DFT (PBEsol) gives NbVN2 in Pmm2 (1 + 1 superlattice) an average distance d<sub>avg</sub> from V to the 6 nearest atoms of 2.106 Å.
PET-OMat-S (machine-learned potential) gives Al<sub>5</sub>As<sub>3</sub>PSb in R3m a K<sub>0</sub> of 64 GPa.
r2SCAN meta-GGA predicts that Sn3Si7 in I-4m2 (at 0.5 GPa) has a ΔV/V<sub>0</sub> of -0.664 %.
r2SCAN meta-GGA predicts that Al<sub>5</sub>AsN<sub>2</sub>P<sub>2</sub> in Imm2 has a formation energy per atom of -0.81 eV/atom.
DFT (PBEsol) predicts that Ag<sub>2</sub>AsCuTe<sub>4</sub> in I-4 (biaxially strained by +2% in the (110) plane) (remark: without LO-TO splitting) has a highest-frequency Γ mode without LO–TO splitting of 184 cm-1.
PET-OMAD-S+D3(BJ) (machine-learned potential) gives BiLiMg in P6<sub>3</sub>mc a K<sub>0</sub> of 36 GPa.
r2SCAN meta-GGA predicts that O<sub>6</sub>PbSn<sub>2</sub>Sr in R3 (+1.6% strain along [0001], no Poisson relaxation) has a lowest zone-centre optic mode frequency (negative when imaginary) of 91.68 cm-1, an average high-frequency dielectric constant of 4.231, an isotropically averaged refractive index n(λ → ∞) of 2.057 and a birefringence n<sub>∥</sub> − n<sub>⊥</sub> relative to the optic axis of -0.037.
DFT (PBEsol) predicts that MgSe<sub>4</sub>Te<sub>2</sub>Zn<sub>5</sub> in P31m (remark: doubtful) has an average high-frequency dielectric constant of 7.294, a directionally averaged lattice thermal conductivity κ<sub>L</sub> at room temperature of 8.668 W/m-K, a κ<sub>L</sub> perpendicular to c at room temperature of 8.760 W/m-K, a lattice thermal conductivity parallel to c (300 K) of 8.485 W/m-K, an isotopically pure lattice thermal conductivity κ<sub>pure</sub> at room temperature, averaged over x, y and z of 8.932 W/m-K and an isotropically averaged refractive index n(λ → ∞) of 2.701.
DFT-LDA predicts that GaV in Cmcm has a DOS within ~0.2 eV of E<sub>F</sub> of 0.569 states/eV per atom and an average electron speed at the Fermi level of 2.767 10⁵ m/s.
HSE12 gives Y4InAl in P-6m2 (on the lattice of Sc4InAl) (remark: without LO-TO splitting) a highest-frequency Γ mode without LO–TO splitting of 321 cm-1.
PET-OMAD-S (machine-learned potential) predicts that GeNb<sub>2</sub>O<sub>8</sub>Sr in C2/m (biaxially strained by -3% in the (001) plane) has a volume of 14.5 Å^3/atom.
r2SCAN meta-GGA predicts that lithium metaniobate in P4mm has a volume of 12.6 Å^3/atom. Experimentally, LiNbO3 (R3c) has a volume of 10.62 Å³/atom (293 K, diffraction).
r2SCAN meta-GGA predicts that AsMgO<sub>3</sub> in R-3 has a m<sub>e</sub>* of 0.68 m_e.
r2SCAN meta-GGA gives CoNiPt<sub>2</sub> in C2/m a lowest zone-centre optic mode frequency (negative when imaginary) of 117.7 cm-1.
SevenNet-l3i5+D3(BJ) (machine-learned potential) gives CaZr2TeO8 in Cmmm (-3% biaxial strain in the (001) plane) a lowest zone-centre optic mode frequency (negative when imaginary) of -34.21 cm-1.
HSE06 hybrid DFT predicts that RhCu2Al2 in P3m1 has a DOS within ~0.2 eV of E<sub>F</sub> of 0.362 states/eV per atom.
PET-MAD-S 1.6 (machine-learned potential) predicts that IrPt<sub>10</sub>Rh in C2/m (biaxially strained by +1.5% in the (001) plane) has a lowest zone-centre optic mode frequency (negative when imaginary) of 81.41 cm-1.
rMS-RPBEl predicts that LaLuO<sub>8</sub>V<sub>2</sub> in I-4m2 (biaxially strained by +1% in the (001) plane) has a volume of 14.6 Å^3/atom.
DFT (PBEsol) gives LiMgHgP in F-43m an arithmetic mean of the Voigt and Reuss shear moduli of 21.23 GPa, a polycrystalline Young's modulus (Hill) of 56.63 GPa, a c<sub>11</sub> of 116.8 GPa, a c<sub>12</sub> of 26.85 GPa and a c<sub>44</sub> of 12.16 GPa.
DFT (PBEsol) predicts that Ga<sub>4</sub>MgO<sub>8</sub>Zn in F-43m (remark: doubtful) has a hole effective mass (harmonic mean over directions) of 2.356 m_e.
DFT (PBEsol) gives BaCaMo<sub>2</sub>O<sub>8</sub> in I-4 a K<sub>0</sub> of 70 GPa.
PET-OMAD-S (machine-learned potential) predicts that beta-zirconium(IV) molybdate ([001] axis strained uniaxially by -0.75%) has a volume of 12.9 Å^3/atom. In experiments on unstrained ZrMo2O8 (C2/c), the volume is 13.00 Å³/atom (diffraction).
SevenNet-l3i5 (machine-learned potential) gives La<sub>3</sub>NiO in Pm-3m a longitudinal sound velocity v<sub>l</sub> (polycrystalline) of 3.179 km s⁻¹, a polycrystalline shear wave velocity of 1.437 km s⁻¹ and a Debye characteristic temperature from elastic data of 163.3 K.
DFT-LDA predicts that tribarium silicate in I4/mcm has a calculated bandgap of 3.40 eV.